Crystal; Space group; System; Functional; Result; experiment
spinel Rh₂MgO₄; -; -; r2SCAN+U; cell volume per atom 11.2 Å³/atom; volume = 11.08 Å³/atom (diffraction)
tetragonal NbZrC₂; P4/mmm, tetragonal; spin-orbit: if heavy; r2SCAN with the coupling to phonons; r2SCAN electronic specific heat coefficient γ, including any spin-orbit correction 4.97 mJ/(mol K²); -
orthorhombic NiSi; Pmmn, orthorhombic; -; r2SCAN; magnetic moment per atom 0.00 Bohr magnetons per atom; -
CsTl3Sn4S6; P-1; -; Boltzmann equation in r2SCAN+rVV10; "relative coherence contribution to the lattice thermal conductivity at room temperature (BTE, r2SCAN) 41.97 %; ratio of maximum to minimum directional lattice thermal conductivity at room temperature from the Boltzmann transport equation with the r2SCAN functional 2.05; smallest eigenvalue of the κL tensor at room temperature (r2SCAN-BTE) 0.31 W/(m·K); mean relative phonon linewidth at room temperature (BTE, r2SCAN) 6.39 %; mean phonon thermal conductivity κph at room temperature calculated using r2SCAN with van der Waals corrections 0.44 W/(m·K)"; -
orthorhombic WAlO₄(0 1 0) surface; Pmn2₁, orthorhombic; -; r2SCAN+U; E_vac − E_VBM 7.41 eV; -
hexagonal ReB₃(101̄4) surface; P6₃/mmc, hexagonal; -; r2SCAN; E_vac − EF 5.27 eV; -
orthorhombic VCs₂Se₃(1 1 1) surface; Cmcm, orthorhombic; -; r2SCAN; surface energy 0.16 J/m^2; -
chalcopyrite MgSiN2; I-42d; temperature: 300, grain: 20; HSE06; c-axis lattice thermal conductivity at room temperature from the Boltzmann transport equation with HSE06 57.81 W/(m·K); MgSiN2 (Pna21): thermal conductivity = 23 W/(m K) (ceramic, 300 K)
monoclinic NbIrTi₆O₁₆; C2, monoclinic; -; r2SCAN+U; "density ρ 5.36 g/cm³; E_hull (compound itself excluded from the hull) 25 meV atom⁻¹"; -
orthorhombic Sc₃C₄; Cmcm, orthorhombic; -; r2SCAN; magnetic moment per atom 0.00 Bohr magnetons per atom; -
tetragonal SnInTe₂; P4/mmm, tetragonal; -; r2SCAN+rVV10; E_f -0.32 eV/atom; -
Li2S; P63/mmc; -; HSE06+D3; theoretical energy gap 3.90 eV; -
orthorhombic ZrPtO₄; Cmmm, orthorhombic; -; HSE06; theoretical energy gap 2.07 eV; -
MgTiN2; R-3m; -; r2SCAN; cell volume per atom 9.8 Å³/atom; -
Ag3Au5S4; R-3m; temperature: 300; Boltzmann equation in the hybrid HSE06; mean relative phonon linewidth at room temperature (HSE06) 11.9 %; -
monoclinic NbSn₂Pb₄AsO₁₃(0 1 1) surface; C2, monoclinic; -; r2SCAN; surface energy 0.86 J/m^2; -
orthorhombic IrRh₂; Cmcm, orthorhombic; -; r2SCAN; "average interband ε2 from 800 to 2500 nm 98.0; ⟨σ_abs⟩/V over the 700–1350 nm band for a small sphere in H₂O 1.4 μm² per μm³; ⟨σ_abs⟩/V over the 400–700 nm band for a small sphere in H₂O 6.6 μm² per μm³"; -
Ba6HgMn4O15; R32; -; r2SCAN+U; magnetic moment per atom 0.00 Bohr magnetons per atom; -
tetragonal Zr₃GeO₈; I4̄2m, tetragonal; -; r2SCAN; effective mass of electrons 1.48 m_0; -
orthorhombic ZnCsBrCl₂; Pnma, orthorhombic; -; r2SCAN+rVV10; E_f -1.70 eV/atom; -
SrGe5(P2Se6)3; Pc; -; HSE06; theoretical energy gap 2.08 eV; -
Tl2InSbSe4; R-3m; (01-18) surface; r2SCAN; E_vac − E_VBM 4.57 eV; -
trigonal Al₃Au₂; P3̄m1, trigonal; -; r2SCAN+rVV10; E_f -0.34 eV/atom; -
MgBeSe2; P-4m2; -; G0W0 with spin-orbit coupling; theoretical energy gap 4.45 eV; -